HSE06 + SOC run on Ga0.4375In0.5625As/In0.125Al0.875As0.625Sb0.375 heterostructure grown on InP(001) finished: CBO (In0.125Al0.875As0.625Sb0.375 relative to Ga0.4375In0.5625As) = 0.946 eV, VBO (Ga0.4375In0.5625As relative to In0.125Al0.875As0.625Sb0.375) = 0.0412 eV, calculated energy gap of Ga0.4375In0.5625As = 0.601 eV, calculated energy gap of In0.125Al0.875As0.625Sb0.375 = 1.59 eV
r²SCAN run on ScB3 (space group Pmma) (remark: the crystal is unstable) finished: energy released on reaction with solid magnesium = 2.12 eV per Mg atom
HSE06 + SOC run on In0.1875Ga0.8125P/ZnS0.5Se0.5 on In0.125Ga0.875P(110) finished: VBO (In0.1875Ga0.8125P relative to ZnS0.5Se0.5) = 0.714 eV, calculated energy gap of In0.1875Ga0.8125P = 2.13 eV, calculated energy gap of ZnS0.5Se0.5 = 2.77 eV
r²SCAN+rVV10 run on cubic Fe(100)/tetragonal PbClF(001) finished: smallest cross-interface atomic separation = 2.62 Å, interface dipole potential step ΔV = -0.374 eV
r²SCAN run on PtSn3O8 (space group P2/m), partner: Au(111), face: (1 0 0) finished: r²SCAN adhesion energy per unit area on gold (111) = 0.37 J m⁻², wetting ratio with the gold (111) surface calculated using the r²SCAN meta-GGA = 0.21
r²SCAN run on HfN (hafnium mononitride) (space group P-6m2) finished: mean atomic volume = 12.0 Å3/atom; vs lab value: HfN (Fm-3m): volume 11.53 Å³/atom (diffraction)
r²SCAN+rVV10 run on InSe(0001) [P-6m2]/tetragonal LuVO4(100) finished: interface separation energy = 0.275 J m⁻², smallest cross-interface atomic separation = 3.09 Å, interface dipole potential step ΔV = 0.0333 eV
r²SCAN run on PdHf3O8 (space group Pnc2) finished: enthalpy of formation = -2.91 eV atom⁻¹
HSE06 + SOC run on Ga0.375In0.625As/Al0.5625In0.4375As heterostructure grown on InP(001) finished: CBO (Al0.5625In0.4375As relative to Ga0.375In0.625As) = 0.676 eV, VBO (Ga0.375In0.625As relative to Al0.5625In0.4375As) = 0.316 eV, calculated energy gap of Ga0.375In0.625As = 0.536 eV, calculated energy gap of Al0.5625In0.4375As = 1.53 eV
r²SCAN run on Ru/a-HfO2 (remark: a learned potential made the glass) finished: metal work function after separation from the dielectric = 4.50 eV, unrelaxed interfacial separation energy per unit area = 2.03 J m⁻²
r²SCAN run on pyrite-type SiN2 finished: calculated minimum vertical gap between the valence and conduction bands = 6.36 eV
r²SCAN+rVV10 with HSE06 band edges run on rhombohedral B6P(10-11) grown on cubic BN(110) finished: VBO (B6P relative to BN) = 0.644 eV, CBO (B6P relative to BN) = -1.95 eV
r²SCAN+rVV10 run on cubic VH2(111)/cubic SrS(100) (remark: this method failed a lab check: work of separation) finished: interface separation energy = 0.485 J m⁻²
r²SCAN+rVV10 run on hexagonal Ti2InN(0001)/cubic K2O(111) (remark: this method failed a lab check: work of separation) finished: interface separation energy = 0.480 J m⁻²
r²SCAN+rVV10 run on cubic NaBr(110)/cubic perovskite RbGeI3(110), fit 2 finished: interface separation energy = 0.210 J m⁻², smallest cross-interface atomic separation = 3.16 Å, interface dipole potential step ΔV = -0.0119 eV
r²SCAN+U run on LaCuO3 (space group Pbcm) finished: compression modulus = 126 GPa